Computed values

Zr2O3(CNO)2 in P-1, triclinic / r2SCAN+rVV10 / crystal density: 2.96 g cm⁻³ / signed distance to the hull of all other phases (positive above): 798 meV per atom / cohesive energy: 6.13 eV per atom
RuGa2 intermetallic in I4/mmm, tetragonal / r2SCAN+rVV10 / crystal density: 9.62 g cm⁻³ / signed distance to the hull of all other phases (positive above): 75 meV per atom / cohesive energy: 4.63 eV per atom / density of states at the Fermi energy: 0.10 per eV per atom
NaGeSbO5 in C2/c, monoclinic / r2SCAN meta-GGA / crystal density: 5.00 g cm⁻³ / signed distance to the hull of all other phases (positive above): -18 meV per atom / cohesive energy: 4.53 eV per atom
CoNiBe2 intermetallic in Pmc2_1, orthorhombic / r2SCAN meta-GGA / highest magnetic moment on any atom: 1.46 μ_B / Js: 0.00 T / modulus of the electron spin polarization P(EF): 0.0 % / min(E_non-FM) − EFM: -41 meV per magnetic atom
KNa2VO4 (potassium sodium vanadium oxide) in P2_1/m, monoclinic / r2SCAN meta-GGA / V/N: 15.2 Å³/atom
BaMg2 in P63/mmc / r2SCAN meta-GGA / crystal density: 3.03 g cm⁻³ / signed distance to the hull of all other phases (positive above): -25 meV per atom / cohesive energy: 1.92 eV per atom / density of states at the Fermi energy: 0.82 per eV per atom
CsV3O6(TeO3)2 in P63 / r2SCAN meta-GGA / optical permittivity ε_opt: 4.58 / frequency of the lowest Γ-point optical mode: 51 cm^-1 / top of the phonon spectrum at Γ with the LO–TO correction applied: 965 cm^-1 / average polar-mode frequency ⟨ω⟩: 150 cm^-1
lithium fluoride (LiF) in P4_2/mnm, tetragonal / r2SCAN+rVV10 (remark: without LO-TO splitting) / top zone-centre optical mode: 623 cm^-1 [measured: LiF (Fm-3m): highest zone-centre phonon 305.2 cm⁻¹]
NaLi2Si (sodium lithium silicide) in R-3m, rhombohedral / r2SCAN meta-GGA / V/N: 21.4 Å³/atom
LiCaBiSe3 in Cm / HSE06 hybrid DFT / computed VBM–CBM gap: 1.42 eV
NaHfF5 (sodium hafnium fluoride) in C2/c, monoclinic / r2SCAN meta-GGA / optical permittivity ε_opt: 1.92 / frequency of the lowest Γ-point optical mode: 31 cm^-1 / top of the phonon spectrum at Γ with the LO–TO correction applied: 656 cm^-1
Sb2O3(TeO3) in P2_1, monoclinic / HSE06 hybrid DFT / computed VBM–CBM gap: 4.20 eV
CuGaGe2P4 in I-4, tetragonal / r2SCAN meta-GGA / crystal density: 4.32 g cm⁻³ / signed distance to the hull of all other phases (positive above): -13 meV per atom / cohesive energy: 3.75 eV per atom
BaYAgS3 (barium yttrium silver sulfide) in Cmcm, orthorhombic / r2SCAN meta-GGA / formation energy from the elements: -1.91 eV per atom
AcNiGe2Si in I4mm / r2SCAN meta-GGA / V/N: 19.1 Å³/atom
Ag6O (silver oxide) in P-3m1, trigonal / r2SCAN+rVV10 (remark: the magnetic order is undecided) / highest magnetic moment on any atom: 0.32 μ_B / Js: 0.04 T / modulus of the electron spin polarization P(EF): 42 % / min(E_non-FM) − EFM: 0.0 meV per magnetic atom